First-principles data

Compound, Symmetry, System, Theory, Remark, Result, expt.
Al2In4As5Sb, #8, -, HSE06, -, calculated smallest direct gap 0.938 eV, -
ordered WS1.5Se0.5, #26, -, PET-OMAD-S+D3(BJ) (machine-learned potential), -, volume 17.1 Å³ per atom, -
GeSc2Te4, #66, -, SevenNet-0 (machine-learned potential), -, shear modulus (Hill average) 18.25 GPa; Young's modulus (Hill average) 47.44 GPa; highest zone-centre vibration of the computed cell 189.2 cm⁻¹; energy relative to the I-4m2 order 15.26 meV/atom, -
ordered Mg0.5Zn0.5Cl2, #10, -, MACE-MPA-0+D3(BJ) (machine-learned potential), -, bulk modulus 20 GPa, -
zinc-blende AlAs, F-43m, -, PBEsol, -, volume 23.4 Å³ per atom, volume 22.67 Å³/atom (diffraction)
rutile GeO2, #136, -1.5% uniaxial strain along [001], rigid-ion Morse (force field), -, "energy relative to the unstrained cell 3.216 meV/atom; uniaxial stress, positive in tension -7.388 GPa", -
CaCdFe4O8, R3m, -, PBE, -, volume 11.9 Å³ per atom, -
NbWMo6, Pmmm, +2.4% uniaxial strain along [100], PBE, -, longest distance from W to its first shell of neighbours 2.768 Å; mean transverse strain -0.570 %, -
ZnBa2Sb2, #72, -0.5% biaxial strain in the (001) plane, PBE, -, calculated band gap 0.45 eV, -
Sc2Ge3Te6, #160, +1% biaxial strain in the (0001) plane, rev-vdW-DF2, -, volume 28.7 Å³ per atom, -
wurtzite ZnSe, P63mc, -, PBE0@PBE, -, calculated band gap 3.12 eV, band gap 2.8 eV (wurtzite)
La3Ti2N3O4, I-4m2, at 4 GPa, PBEsol, -, mean electron mass 0.42 electron masses, -
NbLaSr2O6, #25, -1.5% biaxial strain in the (001) plane, PBEsol, -, longest distance from O to its first shell of neighbours 2.351 Å; strain normal to the (001) plane 1.834 %, -
AgNi5Sn2, Pm, -, PBE, -, volume 14.2 Å³ per atom, -
Sn3C2Ge, P3m1, -2.4% biaxial strain in the (0001) plane, PBEsol, -, calculated band gap 0.00 eV, -
CsCl-type RuSi, #221, +1% biaxial strain in the (001) plane, PET-OMat-S (machine-learned potential), without LO-TO splitting, top optical phonon 218 cm⁻¹, -
NaHP2O6, #155, -, PBEsol, -, volume 7.3 Å³ per atom, -
Al3Zr4, #191, -2.4% biaxial strain in the (0001) plane, EAM (force field), doubtful: it relaxed to a cell whose proportions differ from the given one's by over 8%, volume 20.0 Å³ per atom, -
Cd2Zn3S4Se, R3m, -1.2% biaxial strain in the (0001) plane, PBE, -, mean electron mass 0.12 electron masses, -
cubic CoLaO3, #221, at 5 GPa, HSEsol, doubtful, largest spin moment on one atom 0.007 μB, -
MgCsBr3, #194, -, LDA, -, hole mass (harmonic mean over directions) 1.048 m_e, -
MoNb, #35, "-1.5% biaxial strain in the (001) plane, other dimensions held", r2SCAN, -, "density of states within about 0.2 eV of the Fermi level 0.614 states/eV per atom; energy relative to the unstrained cell 12.62 meV/atom; mean in-plane stress, positive in tension -7.863 GPa", -
PtS2, #164, -, LDA, -, elastic constant C44 68.02 GPa; Poisson's ratio (Hill average) 0.208, -
FeVP, #216, -, AM05, -, Poisson's ratio (Hill average) 0.281; longitudinal speed of sound in a polycrystal 7.997 km/s; transverse speed of sound in a polycrystal 4.412 km/s; elastic Debye temperature 635.7 K, -
InGa3N4, Cm, "+3% biaxial strain in the (100) plane, other dimensions held", PBE, -, calculated band gap 0.54 eV, "InGa3N4 (alloy, P63mc): band gap 2.55 eV (film, 105 nm, 295 K, optical transmission)"
TlBr, -, "ultrathin sheet, +1.6% biaxial strain in its plane", PW91, -, ionization potential 5.58 eV, -
CoCuTe3, C2/m, -1% biaxial strain in the (001) plane, rev-vdW-DF2, -, net moment 0.10 μB per atom, -
Ni3Co4Fe7, #6, -, PBEsol, -, energy of formation 0.02 eV per atom, -
BiFe2AlO6, R3, -, PBE, -, hole mass (harmonic mean over directions) 1.528 m_e; largest spin moment on one atom 3.530 μB, -
ordered Ge0.125Si0.875, #38, -1% biaxial strain in the (100) plane, PBEsol, doubtful: the gap is so narrow that the bands may be inverted, mean electron mass 0.26 electron masses, -
CoFe7, #229, +2% biaxial strain in the (001) plane, r2SCAN, -, volume 11.7 Å³ per atom, -
Sc3ZrN4, #221, -, PBE, -, calculated band gap 0.00 eV, -